Calculated properties

Zr₅Al₂Ge₃ (zirconium aluminum germanide) in #166 | HSEsol | density of states within about 0.2 eV of the Fermi level 0.344 states/eV per atom
C₉H₁₁NO₃ in #1, at 1 GPa | GW (G₀W₀@r²SCAN) | calculated smallest direct gap 5.835 eV
Cu3Ti-type Cu₃Sn | HSE06 | formation energy -0.1 eV/atom [lab value: formation enthalpy -32.8 kJ/mol (orthorhombic Cu3Ti type)]
Pb₃Ag₂Zn₂P₄ (lead silver zinc phosphide) in #164 | HSE12s | calculated band gap 0.0 eV
Co3 O8 P2 in #64 | MVS | magnetic moment 0.7 μB/atom
Cd₂EuSb₂ (cadmium europium antimonide) in #164 | r²SCAN | magnetic moment 1.4 μB/atom [lab value: saturation moment per atom 1.4 μB (trigonal, single crystal, in a saturating field, 2 K, isothermal magnetisation)]
V₃Fe₄ intermetallic in #139 | mBEEF (remark: doubtful) | calculated band gap 0.0 eV
TaAgGa₂ intermetallic in #123 | AM05 | formation energy -0.1 eV/atom
S4 Sn2 Te2 Zr1 in #164 | vdW-DF3-opt2 | volume 26 Å³/atom
PbSnO₂ (lead tin oxide) in #59 | rev-vdW-DF2 (remark: doubtful: the gap is so narrow that the bands may be crossed or inverted) | calculated smallest direct gap 0.362 eV
CoN in P-6m2 | r²SCAN | density of states within about 0.2 eV of the Fermi level 0.685 states/eV per atom | mean Fermi velocity 3.365 10⁵ m/s | energy relative to the zinc blende structure 464.8 meV/atom
Sb2 Te3 in #109 | LDA | reflectance at 589 nm 59.66 % | refractive index at 589 nm 4.485 | extinction coefficient at 589 nm 3.792 | refractive index at 193 nm 1.036 | extinction coefficient at 193 nm 1.697 [lab value: Sb2 Te3 (trigonal, R-3m): refractive index 9]
ZrTaNb intermetallic in #156, -3.6% biaxial strain in the (0001) plane | PBEsol | volume 18 Å³/atom
Br1 Se2 in #12, on the lattice of Se2Cl | HSE06+D3(BJ) | calculated band gap 1.1 eV
Ti₂Ni₂Au intermetallic in #127 | EAM (force field) | bulk modulus 120 GPa
C₂₀H₁₇ClN₂O₄ in #1 | optB88-vdW (remark: doubtful) | electron effective mass 6.21 m_e
Hf₅Zn₂Al intermetallic in #139, on the lattice of Ti5Zn2Al | r²SCAN+SOC | density of states within about 0.2 eV of the Fermi level 0.688 states/eV per atom
CaLaIn₄ intermetallic in #216 | PBEsol | bulk modulus 54 GPa
TiAgF₆ (titanium silver fluoride) in #2 | TM (remark: doubtful: it includes the strain energy of another functional's geometry) | formation energy -2.6 eV/atom
MgTiCl₆ (magnesium titanium chloride) in #148 | PBEsol | volume 22 Å³/atom
Ni₆AgAuZn₄ intermetallic in #139 | HSE06 (remark: doubtful: it includes the strain energy of another functional's geometry) | formation energy -0.1 eV/atom
LiCd2AlTe4 in I-42m | PBEsol (remark: without LO-TO splitting) | highest zone-center phonon 314 cm-1
Sc₂AgGa₂ intermetallic in #127 | BEEF-vdW | density of states within about 0.2 eV of the Fermi level 0.694 states/eV per atom
PuPt intermetallic in #166 | LDA (remark: not the ground state; doubtful: it includes the strain energy of another functional's geometry) | formation energy -0.5 eV/atom